Computed values

ordered Ga0.5Al1.5O3 (Pm) | HSE06@PBE | computed Eg^dir: 5.101 eV; vs experiment: Ga0.5Al1.5O3 (alloy, R-3c): band gap 7.88 eV (film, XPS energy-loss onset)
MgCoO2 (Pmn21), +2% biaxial strain in the (010) plane | AM05 | largest single-site spin moment (m_max): 2.491 μB
Li2MnF6 (P-3m1), biaxial ε∥ = +2%, (0001) plane | MACE-MPA-0 (machine-learned potential) | volume: 11.2 Å3/atom; vs experiment: unstrained Li2MnF6 (P-3m1): volume 10.44 Å³/atom (diffraction)
Ti4AlN3 (P63/mmc), -1% biaxial strain in the (0001) plane | PET-MAD-S 1.6 (machine-learned potential) | lowest zone-centre optic mode frequency (negative when imaginary): 69.93 cm^-1
LiBiTiSnO6 (R3), +1.5% [11-20] uniaxial strain | r²SCAN (remark: doubtful) | electron effective mass m*: 2.15 m0
ordered Zn0.5Hg0.5S0.75Se0.25 (Pmm2), +0.8% [100] uniaxial strain | GGA-PBE (remark: doubtful: the gap is so narrow that the bands may be inverted) | electron effective mass m*: 0.04 m0
β-SnS (Cmcm) | GGA-PBEsol | volume: 22.9 Å3/atom; vs experiment: SnS (Pnma): volume 24.54 Å³/atom (diffraction)
WSe2, ultrathin sheet, +3% in-plane uniaxial strain perpendicular to the shortest lattice vector | GFN1-xTB (tight binding) | strain energy: 10.98 meV/atom | uniaxial stress (tension positive): 3.562 N/m
Pd5Al3 (Pbam), biaxial ε∥ = -3%, (010) plane | GGA-PBEsol | unit-cell edge length a: 5.197 Å | unit-cell parameter b: 10.82 Å | c: 3.895 Å | volumetric mass density: 9.298 g/cm^3 | average nearest-neighbor distance ⟨dNN⟩: 2.525 Å | minimum distance from Pd to its nearest neighbors: 2.477 Å; vs experiment: Pd5Al3 (Pbam): a = 5.35, b = 10.41, c = 4.03 Å (diffraction, on the paper's own axes); unstrained Pd5Al3 (Pbam): density 9.073 g/cm³ (X-ray)
CaPbHf2O6 (P4/mmm) | SevenNet-0 (machine-learned potential) | bulk modulus B0: 167 GPa
SrCo2As2 (I4/mmm), +2.25% shear strain between [001] and [110] | MACE-MPA-0 (machine-learned potential) | strain energy: 0.846 meV/atom | shearing stress: 0.658 GPa
Ce2CdSnO6 (R3) | GGA-PBEsol (remark: without LO-TO splitting) | highest-frequency Γ mode without LO–TO splitting: 613 cm^-1